Computed values

mercury molybdenum fluoride HgMoF$_6$ (R$\bar{3}$, no. 148) / PBEsol / volumetric mass density: 4.346 g cm⁻³ / average nearest-neighbor distance ⟨d$_{NN}$⟩: 2.022 Å / lattice parameter a: 5.756 Å / c: 16.41 Å / Mo-site bond length averaged over the 6 nearest neighbours: 1.838 Å
intermetallic CoAu$_4$Cu$_3$ (Pmmm, no. 47) / r2SCAN / volumetric mass density: 14.72 g cm⁻³ / average nearest-neighbor distance ⟨d$_{NN}$⟩: 2.675 Å / lattice parameter a: 2.810 Å / lattice constant b: 4.569 Å / c: 9.115 Å / Co-site bond length averaged over the 12 nearest neighbours: 2.794 Å
antimony trioxide (Sb$_2$O$_3$) (Cmcm, no. 63) / rev-vdW-DF2 / volumetric mass density: 5.654 g cm⁻³ / average nearest-neighbor distance ⟨d$_{NN}$⟩: 2.079 Å / lattice parameter a: 3.352 Å / lattice constant b: 12.63 Å / c: 16.18 Å / shortest distance between antimony and a neighbouring atom: 1.951 Å [experiment: Sb2O3 (valentinite, Pccn): density = 5.67 g/cm³]
Cd$_5$BeS$_5$Te (P3m1, no. 156) / PBEsol / volumetric mass density: 4.859 g cm⁻³ / average nearest-neighbor distance ⟨d$_{NN}$⟩: 2.443 Å / lattice parameter a: 4.077 Å / c: 20.40 Å / Be-site bond length averaged over the 4 nearest neighbours: 2.329 Å
C10H4F2O2Te (Pnma) / HSE06+D3 / volumetric mass density: 2.241 g cm⁻³ / average nearest-neighbor distance ⟨d$_{NN}$⟩: 1.274 Å / lattice parameter a: 20.28 Å / lattice constant b: 11.30 Å / c: 4.159 Å / Te-site bond length averaged over the 2 nearest neighbours: 2.042 Å
Ti6Ga2S (Fm-3m) / r2SCAN / volumetric mass density: 5.062 g cm⁻³ / average nearest-neighbor distance ⟨d$_{NN}$⟩: 2.451 Å / lattice parameter a: 8.443 Å / S-site bond length averaged over the 6 nearest neighbours: 2.297 Å
intermetallic ZrNb$_6$Au (Amm2, no. 38) / r2SCAN / volumetric mass density: 9.547 g cm⁻³ / average nearest-neighbor distance ⟨d$_{NN}$⟩: 2.833 Å / lattice parameter a: 3.384 Å / lattice constant b: 9.327 Å / c: 9.321 Å / Zr-site bond length averaged over the 14 nearest neighbours: 3.098 Å
intermetallic RuRe$_3$ (P2$_1$/m, no. 11) / r2SCAN / volumetric mass density: 18.90 g cm⁻³ / average nearest-neighbor distance ⟨d$_{NN}$⟩: 2.675 Å / lattice parameter a: 5.472 Å / lattice constant b: 2.728 Å / c: 7.766 Å / conventional unit cell angle β: 90.12 degrees
intermetallic Ti$_3$Cu (Pm$\bar{3}$m, no. 221), (110) plane strained biaxially by -1% / PBEsol / volumetric mass density: 5.757 g cm⁻³ / average nearest-neighbor distance ⟨d$_{NN}$⟩: 2.742 Å / minimum distance from Ti to its nearest neighbors: 2.742 Å / maximum first-shell bond length around titanium: 2.809 Å
intermetallic CrAu$_2$ (Pnma, no. 62) / PBEsol (remark: not the ground state) / volumetric mass density: 15.16 g cm⁻³ / average nearest-neighbor distance ⟨d$_{NN}$⟩: 2.772 Å / lattice parameter a: 5.006 Å / lattice constant b: 4.642 Å / c: 8.408 Å / Au-site bond length averaged over the 12 nearest neighbours: 2.850 Å
tantalum lead selenide TaPbSe$_2$ (P6$_3$/mmc, no. 194) / r2SCAN / volumetric mass density: 9.241 g cm⁻³ / average nearest-neighbor distance ⟨d$_{NN}$⟩: 2.711 Å / lattice parameter a: 3.468 Å / c: 18.84 Å / Pb-site bond length averaged over the 2 nearest neighbours: 3.063 Å
bismuth niobate (BiNbO$_4$) (I4$_1$/a, no. 88) / HSE06 / volumetric mass density: 7.587 g cm⁻³ / average nearest-neighbor distance ⟨d$_{NN}$⟩: 1.955 Å / lattice parameter a: 5.311 Å / c: 11.35 Å / Nb-site bond length averaged over the 4 nearest neighbours: 1.859 Å [experiment: BiNbO4 (phase not stated): density = 7.297 g/cm³ (from XRD lattice parameters)]
silver copper bismuth fluoride AgCu$_2$BiF$_8$ (I$\bar{4}$, no. 82), [110] axis strained uniaxially by -3.6% / r2SCAN / volumetric mass density: 6.186 g cm⁻³
intermetallic TiPtAu (I4mm, no. 107) / PBEsol / volumetric mass density: 15.32 g cm⁻³ / average nearest-neighbor distance ⟨d$_{NN}$⟩: 2.693 Å / lattice parameter a: 3.341 Å / c: 8.546 Å / Pt-site bond length averaged over the 10 nearest neighbours: 2.773 Å
Ga7P3As3Sb (Imm2) / r2SCAN / volumetric mass density: 4.906 g cm⁻³ / average nearest-neighbor distance ⟨d$_{NN}$⟩: 2.422 Å / lattice parameter a: 3.989 Å / lattice constant b: 3.991 Å / c: 39.43 Å / Ga-site bond length averaged over the 4 nearest neighbours: 2.443 Å
Ti$_3$VC$_2$P$_2$ (P$\bar{3}$m1, no. 164) / r2SCAN / volumetric mass density: 4.790 g cm⁻³ / average nearest-neighbor distance ⟨d$_{NN}$⟩: 2.221 Å / lattice parameter a: 3.155 Å / c: 22.57 Å
intermetallic Ti$_3$MoMn$_4$ (Fmmm, no. 69) / PBEsol / volumetric mass density: 7.503 g cm⁻³ / average nearest-neighbor distance ⟨d$_{NN}$⟩: 2.537 Å / lattice parameter a: 5.881 Å / lattice constant b: 8.324 Å / c: 16.61 Å / Mo-site bond length averaged over the 8 nearest neighbours: 2.542 Å
manganese iron cobalt arsenide MnFeCo$_2$As$_2$ (Pmc2$_1$, no. 26) / PBEsol / volumetric mass density: 8.660 g cm⁻³ / average nearest-neighbor distance ⟨d$_{NN}$⟩: 2.299 Å / lattice parameter a: 3.562 Å / lattice constant b: 6.809 Å / c: 5.985 Å / As-site bond length averaged over the 9 nearest neighbours: 2.414 Å
lead zinc sulfide PbZnS$_2$ (I$\bar{4}$2d, no. 122) / r2SCAN / volumetric mass density: 5.909 g cm⁻³ / average nearest-neighbor distance ⟨d$_{NN}$⟩: 2.477 Å / lattice parameter a: 6.721 Å / c: 8.379 Å / S-site bond length averaged over the 2 nearest neighbours: 2.336 Å
mercury indium bromide HgInBr$_4$ (P$\bar{1}$, no. 2) / r2SCAN+D3(BJ) / volumetric mass density: 5.300 g cm⁻³ / average nearest-neighbor distance ⟨d$_{NN}$⟩: 2.534 Å / lattice parameter a: 6.783 Å / lattice constant b: 7.033 Å / c: 9.851 Å / In-site bond length averaged over the 4 nearest neighbours: 2.527 Å
Ta2Co3Ag2 (R3m) / r2SCAN / volumetric mass density: 11.78 g cm⁻³ / average nearest-neighbor distance ⟨d$_{NN}$⟩: 2.690 Å / lattice parameter a: 2.809 Å / c: 46.69 Å / Ta-site bond length averaged over the 12 nearest neighbours: 2.779 Å
lithium vanadium telluride Li$_3$VTe$_4$ (P$\bar{4}$3m, no. 215) / HSE06 / volumetric mass density: 3.357 g cm⁻³ / average nearest-neighbor distance ⟨d$_{NN}$⟩: 2.593 Å / lattice parameter a: 6.604 Å / Li-site bond length averaged over the 4 nearest neighbours: 2.759 Å
Pb₂HfNbO₆ (P4/mmm), ordered, space group P4/mmm, 67% unlike pairs / r2SCAN / volumetric mass density: 9.436 g cm⁻³ / average nearest-neighbor distance ⟨d$_{NN}$⟩: 2.202 Å
intermetallic AuPdSn$_4$ (I$\bar{4}$m2, no. 119) / r2SCAN / volumetric mass density: 9.256 g cm⁻³ / average nearest-neighbor distance ⟨d$_{NN}$⟩: 2.738 Å / lattice parameter a: 5.606 Å / c: 8.885 Å / Pd-site bond length averaged over the 6 nearest neighbours: 2.808 Å
potassium copper chloride K$_4$CuCl$_5$ (R3m, no. 160) / HSE06 / volumetric mass density: 1.738 g cm⁻³ / average nearest-neighbor distance ⟨d$_{NN}$⟩: 2.821 Å / lattice parameter a: 4.667 Å / c: 60.37 Å / K-site bond length averaged over the 4 nearest neighbours: 2.996 Å
AuH4WNTe4 (I-4) / HSE06+D3 / volumetric mass density: 6.473 g cm⁻³ / average nearest-neighbor distance ⟨d$_{NN}$⟩: 1.871 Å / lattice parameter a: 8.858 Å / c: 5.945 Å / Au-site bond length averaged over the 6 nearest neighbours: 2.807 Å
ScB$_4$As$_5$ (I$\bar{4}$, no. 82) / HSE06 / volumetric mass density: 4.806 g cm⁻³ / average nearest-neighbor distance ⟨d$_{NN}$⟩: 2.143 Å / lattice parameter a: 7.848 Å / c: 5.192 Å / first-shell ⟨d⟩ at the As site: 2.114 Å
ordered Ta$_{1.5}$Nb$_{0.5}$Ru (P1, no. 1) / r2SCAN / volumetric mass density: 14.05 g cm⁻³ / average nearest-neighbor distance ⟨d$_{NN}$⟩: 2.732 Å
intermetallic Hf$_5$Ga$_3$ (P6$_3$/mcm, no. 193) / r2SCAN / volumetric mass density: 11.80 g cm⁻³ / average nearest-neighbor distance ⟨d$_{NN}$⟩: 2.751 Å / lattice parameter a: 7.943 Å / c: 5.674 Å / first-shell ⟨d⟩ at the Hf site: 2.813 Å [experiment: a = 7.962, c = 5.677 Å (diffraction)]
Lu4CO3 (Cmmm) / r2SCAN / volumetric mass density: 11.82 g cm⁻³ / average nearest-neighbor distance ⟨d$_{NN}$⟩: 2.349 Å / lattice parameter a: 6.705 Å / lattice constant b: 9.468 Å / c: 3.364 Å / O-site bond length averaged over the 6 nearest neighbours: 2.386 Å
HgCdTe2 (R3m) / r2SCAN / volumetric mass density: 6.661 g cm⁻³ / average nearest-neighbor distance ⟨d$_{NN}$⟩: 2.842 Å / lattice parameter a: 4.647 Å / c: 22.72 Å / Hg-site bond length averaged over the 4 nearest neighbours: 2.847 Å
Cd2Zn2TeS3 (Cm) / HSE06 / volumetric mass density: 4.852 g cm⁻³ / average nearest-neighbor distance ⟨d$_{NN}$⟩: 2.430 Å / lattice parameter a: 13.66 Å / lattice constant b: 4.129 Å / c: 7.140 Å / conventional unit cell angle β: 100.2 degrees